Computed values

1. HAlO2 (space group Pnnm): PBEsol+D3(BJ) atomic volume 6.9 A^3/atom; vs measured: HAlO2 (Pnma): volume = 7.38 Å³/atom (diffraction)
2. cuprous bromide-IV (space group P4/nmm, No. 129), +2.25% biaxial strain in the (001) plane, other dimensions held: PBE+D4 (remark: doubtful: a control may not isolate what it is meant to, or may not be quite as described) orientationally averaged electronic relative permittivity ε_r,∞ 5.283, polarization-averaged long-wavelength refractive index 2.298; vs measured: unstrained CuBr (F-43m): electronic permittivity = 4.08 (square of refractive index), refractive index = 2.102 (at 632.8 nm)
3. orthorhombic perovskite potassium niobium oxide: GW (G₀W₀@PBEsol) calculated min. direct gap 4.384 eV
4. TiGeSi (space group F222, No. 22), -3% uniaxial strain along [100]: CHGNet 0.3.0 (machine-learned potential) E_strain 4.178 meV atom⁻¹, uniaxial stress (tension positive) -3.077 GPa
5. Sc₂AlGaAs₄ (space group P4/mmm, No. 123): PET-MAD-S 1.6 (machine-learned potential) elastic stiffness c44 24.61 GPa
6. RuNiSi (space group F4̄3m, No. 216): PBE frequency of the lowest Γ-point optical mode (negative values denote imaginary frequencies) 209.1 cm-1
7. PtMoSi (space group P6̄2m, No. 189), at 3 GPa: revPBE+SOC electronic density of states near the Fermi level (within about 0.2 eV) 0.585 states/eV per atom
8. ScGaN2 (space group R-3m), +1% biaxial strain in the (0001) plane, other dimensions held: PBE E_strain 3.213 meV atom⁻¹, average in-plane stress (tensile positive) 4.969 GPa
9. monoclinic cesium bisulfate: HSE06@PBE calculated min. direct gap 7.540 eV
10. Co5Ru3Si2Ge2 (space group Pmm2): PBE ΔH_f -0.12 eV/atom
11. Hg₃S₂Te (space group P3m1, No. 156): PET-OMat-S (machine-learned potential) incompressibility 41 GPa
12. HfWTi2O8 (space group Pmmm), +0.8% biaxial strain in the (001) plane: PBEsol longest W bond length in the first coordination shell 2.003 Å, out-of-plane strain ε_⊥ for the (001) orientation -0.373 %